At the LDA level, InBN<sub>2</sub> in Pmmn, no. 59 shows a calculated smallest direct gap of 0.592 eV.
At the PBE level, Pb<sub>5</sub>CdTe<sub>6</sub> in C2/m, no. 12 (+1.5% uniaxial strain parallel to [010]) shows a lowest optical phonon at the zone centre (negative if imaginary) of 25.80 cm⁻¹.
According to MACE-MPA-0 (machine-learned potential), ordered Hg<sub>0.25</sub>Zn<sub>0.75</sub>S<sub>0.75</sub>Se<sub>0.25</sub> in P3m1, no. 156 has a shear modulus (Hill average) of 24.38 GPa, a Young's modulus (Hill average) of 64.33 GPa, an elastic constant C11 of 90.49 GPa, an elastic constant C12 of 45.25 GPa, an elastic constant C13 of 36.90 GPa and an elastic constant C33 of 116.4 GPa.
At the PBEsol level, Ta<sub>2</sub>O<sub>5</sub> in Pmmn, no. 59 shows a longest distance from Ta to its first shell of neighbours of 2.194 Å.
At the RPBE level, Sr2NiMoO6 in Fm-3m (remark: doubtful: it includes the strain energy of another functional's geometry) shows a formation energy of -2.15 eV/atom. Measurements on Sr2NiMoO6 (I4/m) find a formation enthalpy of -2418 kJ/mol (powder, 298.15 K, drop solution calorimetry).
According to PET-OMat-S (machine-learned potential), Be<sub>12</sub>Cr in I4/mmm, no. 139 has a volume of 8.2 Å³/atom.
According to GFN1-xTB (tight binding), SiC in R3m, no. 160 (external pressure of 6 GPa) has a density of states within about 0.2 eV of the Fermi level of 0.146 states/eV per atom.
At the GLLB-SC level, a nanosheet of ReVS4 (biaxial strain ε∥ = +2%) shows a mean electron effective mass of 0.50 m_e.
At the TPSS level, 3R-MoSSe in R3m, no. 160 (remark: doubtful: it includes the strain energy of another functional's geometry) shows a formation energy of -0.76 eV/atom.
According to HSE06@PBE, W2SeTe3 in P-3m1 (at 1 GPa) (remark: doubtful: the step to a band edge, which was taken from another method's bands, may not hold here) has a calculated smallest direct gap of 1.107 eV.
At the PBE+D3(BJ) level, Al2SeS in P-3m1 shows a formation energy of -0.78 eV/atom.
At the PBE+D3(BJ) level, ordered In<sub>0.375</sub>Ga<sub>0.625</sub>Te<sub>0.375</sub>Se<sub>0.625</sub> in P3m1, no. 156 (-3% biaxial strain parallel to (0001)) shows a lattice constant a of 3.859 Å, a lattice constant c of 33.52 Å, a density of 5.647 g/cm³, a mean distance to the nearest neighbour of 2.569 Å, a shortest distance from Se to its first shell of neighbours of 2.502 Å and a longest distance from Se to its first shell of neighbours of 2.627 Å.
According to PBE, Na2TaNbO6 in P4/mmm (remark: doubtful) has a mean electron effective mass of 0.39 m_e.
According to r2SCAN, Fe2PtPd in Cmmm (at 4 GPa) has a calculated band gap of 0.00 eV.
At the PBEsol level, VW<sub>2</sub>GeSi<sub>5</sub> in I4mm, no. 107 shows a density of states within about 0.2 eV of the Fermi level of 0.280 states/eV per atom.
According to PET-MAD-S 1.6 (machine-learned potential), InGaNSb in Cm (remark: doubtful: it includes the strain energy of another functional's geometry) has a formation energy of -0.03 eV/atom.
According to PBEsol, β-Si<sub>3</sub>N<sub>4</sub> (+3% biaxial strain parallel to (11-20)) (remark: doubtful) has an energy relative to the unstrained cell of 26.29 meV/atom.
According to LDA, Sc<sub>2</sub>InN<sub>3</sub> in P-3m1, no. 164 has a mean electron effective mass of 0.32 m_e.
According to PBEsol, BaCaHf2O6 in P4/mmm (remark: without LO-TO splitting) has a highest zone-center phonon frequency of 825 cm-1.
According to PBE, CaMgNb<sub>2</sub>P<sub>4</sub> in P4/mmm, no. 123 (at the lattice parameters of CaMgTi<sub>2</sub>P<sub>4</sub>) (remark: doubtful) has a density of states within about 0.2 eV of the Fermi level of 0.357 states/eV per atom.
According to PBEsol+U, ordered Hf<sub>0.25</sub>Zr<sub>0.5</sub>Ti<sub>0.25</sub>Se<sub>2</sub> in P-4m2, no. 115 (remark: doubtful) has a hole mass (harmonic mean over directions) of 0.266 m_e.
According to PBEsol, gamma′-Co<sub>4</sub>N has an elastic constant C44 of 90.84 GPa, a largest spin moment on one atom of 1.932 μB, a Poisson's ratio (Hill average) of 0.306, a longitudinal speed of sound in a polycrystal of 6.945 km/s, a transverse speed of sound in a polycrystal of 3.674 km/s and an elastic Debye temperature of 569.7 K. Experiment gives Co4N (Pm-3m) an ordered moment of 1.75 μB (film, for Co, 17 K, polarised neutron reflectivity at 0.5 T).
At the r2SCAN level, HgMgS2 in P3m1 shows a mean electron effective mass of 0.13 m_e.
At the r2SCAN level, ordered Ga<sub>0.8</sub>Al<sub>0.2</sub>P in R3m, no. 160 (shear strain of +6.75% between the [11-20] and [1-100] directions) shows a hole mass (harmonic mean over directions) of 0.260 m_e, an energy relative to the unstrained cell of 17.77 meV/atom and a shear stress of 4.138 GPa.
According to PBEsol, a freestanding sheet of TiMoTe<sub>4</sub> (remark: doubtful: it includes the strain energy of another functional's geometry) has a formation energy of -0.33 eV/atom.
At the r2SCAN level, a freestanding sheet of PbO (-2.4% in-plane uniaxial strain perpendicular to the shortest lattice vector) shows a lattice constant a of 4.753 Å, a lattice constant b of 5.518 Å, a mean distance to the nearest neighbour of 2.222 Å, a height between the outermost atoms of 2.727 Å, a shortest distance from Pb to its first shell of neighbours of 2.222 Å and a longest distance from Pb to its first shell of neighbours of 2.482 Å.
According to PET-OMat-S+D3(BJ) (machine-learned potential), BiSbSe<sub>3</sub> in Pnma, no. 62 has a volume of 26.8 Å³/atom.
According to LDA (VWN), HfMoSi<sub>4</sub> in Cmme, no. 67 (remark: doubtful) has a density of states within about 0.4 eV of the Fermi level of 0.296 states/eV per atom.
According to PBE+U, Mn<sub>3</sub>AlB<sub>6</sub>O<sub>15</sub> in R3, no. 146 has a largest spin moment on one atom of 3.920 μB.
At the CHGNet 0.3.0 (machine-learned potential) level, IrCu<sub>2</sub> in P-3m1, no. 164 shows a volume of 13.1 Å³/atom.
At the PBEsol level, In<sub>4</sub>N<sub>3</sub>F<sub>3</sub> in C2, no. 5 (remark: doubtful) shows a density of states within about 0.2 eV of the Fermi level of 0.012 states/eV per atom.
At the HSE06 level, ordered Ta<sub>0.25</sub>Nb<sub>0.75</sub>P in C2, no. 5 (uniaxial ε_[100] = +2.25%, ε<sub>⊥</sub> = 0) shows a calculated band gap of 0.00 eV.